- rhombohedral Li2TaAsO6 (space group R-3, #148): DFT (LDA) hole mass (harmonic mean over directions) 2.496 m_e
- 27R-silicon carbide, +4.5% uniaxial deformation along [0001]: hybrid DFT (HSE06) theoretical band gap 2.70 eV [observed: unstrained SiC (4H, P63mc): band gap 3.28 eV (300 K)]
- CsCuH4SO5 (space group Cm): PBEsol+D3(BJ) electron effective mass 1.04 m_e
- PtCuAl3 (space group P3m1), +2% biaxial strain in the (0001) plane: DFT (PBE) lattice constant a 4.325 Å, lattice constant c 5.031 Å, density 6.920 g/cm³, mean distance to the nearest neighbour 2.493 Å, shortest distance from Al to its first shell of neighbours 2.452 Å, longest distance from Al to its first shell of neighbours 3.151 Å
- trigonal MoSSe (space group P-3m1, #164), (0001)-plane biaxial strain: -3%: PBE+D3(BJ) theoretical band gap 0.65 eV [observed: MoSSe (Janus 1H monolayer, P3m1): optical gap 1.75 eV (monolayer, 77 K, photoluminescence)]
- tetragonal CsRbSnI6 (space group P4/nmm, #129): MACE-MPA-0 (machine-learned potential) (remark: doubtful) energy relative to the F-43m order -0.165 meV/atom
- trigonal Sc2InGaSe6 (space group P-3m1, #164): DFT (PBE) volume 26.6 Å³/atom
- rhombohedral RuNiGe4 (space group R-3m, #166), -1% uniaxial deformation along [11-20]: DFT (PBEsol) lattice constant c 20.21 Å, density 7.835 g/cm³, mean distance to the nearest neighbour 2.465 Å, shortest distance from Ni to its first shell of neighbours 2.446 Å, longest distance from Ni to its first shell of neighbours 2.485 Å, mean transverse strain 0.409 %
- orthorhombic TiNbO4 (space group Cmmm, #65): DFT (PBEsol) (remark: doubtful: it includes the strain energy of another functional's geometry) energy relative to the Pmn21 structure 1.03 meV/atom
- tetragonal ZrFePdSi2 (space group I-4m2, #119): DFT (r2SCAN) (remark: doubtful: it includes the strain energy of another functional's geometry) formation energy -0.61 eV/atom
- tetragonal BaNi2AsSb (space group I4mm, #107), +1.5% uniaxial deformation along [001]: DFT (r2SCAN) density of states within about 0.2 eV of the Fermi level 0.667 states/eV per atom
- K4SnS4 (space group P-43m), +1.5% biaxial strain in the (001) plane: PBEsol+D3(BJ) electron effective mass 0.44 m_e